DFT results

W3Se2Te4 in P-6m2, on the lattice of V3Se2Te4 by r2SCAN+rVV10 -> computed direct gap Eg,dir 0.238 eV
tetragonal SO2 in P4_2/mbc by GLLB-SC -> computed direct gap Eg,dir 6.809 eV
tetragonal Ni3CoFe4 in P4mm, (100)-plane biaxial strain: +2% by PBEsol -> mean atomic volume 11.1 A^3/atom
monoclinic CdLi2GeSe3Te in Cm by PET-MAD-S 1.6 (machine-learned potential) -> Hill-averaged shear modulus GH 14.94 GPa, Young's modulus (Voigt–Reuss–Hill average) 39.09 GPa, ν_VRH 0.308, longitudinal sound velocity vl (polycrystalline) 3.463 km/s, transverse acoustic velocity vT in polycrystalline form 1.824 km/s, Debye temperature derived from elastic moduli 204.8 K
hexagonal MoBaSe3 in P6_3/mmc, at p = 2 GPa by r2SCAN -> density of states within about 0.2 eV of the Fermi energy 0.386 states/eV per atom, electron spin polarization in an energy window around EF 65.58 %, largest on-site spin moment 1.367 μ_B
WSe2 in P-6m2 by r2SCAN -> computed direct gap Eg,dir 1.613 eV; vs observed: WSe2 (2H, P63/mmc): smallest direct gap 1.73 eV
orthorhombic HfSiO4 in Cmmm by r2SCAN (remark: without LO-TO splitting) -> ω_max(Γ) 871 cm⁻¹; vs observed: HfSiO4 (I41/amd): highest zone-centre phonon 1022 cm⁻¹ (powder, Raman spectroscopy)
orthorhombic Ni3Co2Si10 in Immm, (001)-plane biaxial strain: +2.4% by r2SCAN (remark: doubtful) -> strain energy 15.26 meV/atom
orthorhombic AgCoW2 in Pmm2, at p = 6 GPa by PBEsol -> density of states within about 0.2 eV of the Fermi energy 0.790 states/eV per atom, average electron speed at the Fermi level 3.319 10⁵ m/s
Cd3Sn2Se2Te3 in C2/m by HISS -> density of states within about 0.2 eV of the Fermi energy 0.030 states/eV per atom
Ga5N2PSb2 in R3m by r2SCAN -> density of states within about 0.2 eV of the Fermi energy 0.131 states/eV per atom
Zr3O in P6322, +3% biaxial strain in the (11-20) plane by BEEF-vdW -> density of states within about 0.2 eV of the Fermi energy 0.750 states/eV per atom, strain energy 17.27 meV/atom, mean in-plane stress σ∥ (positive = tensile) 4.706 GPa
monoclinic Al5Cu4Rh in C2/m, (010) biaxial strain, ε∥ = +4.5%, ε⊥ = 0 by PBEsol -> density of states within about 0.2 eV of the Fermi energy 0.306 states/eV per atom, strain energy 49.75 meV/atom, mean in-plane stress σ∥ (positive = tensile) 11.30 GPa
rhombohedral FeCr3Mo2 in R-3m by optPBE-vdW -> density of states within about 0.2 eV of the Fermi energy 1.451 states/eV per atom
RbLiH2Br2Cl2 in C2, -1.2% uniaxial strain along [010] by PBEsol -> electron band mass 0.41 m0
monoclinic ZnSn2PbS4 in P2/m by PBEsol -> mean atomic volume 22.2 A^3/atom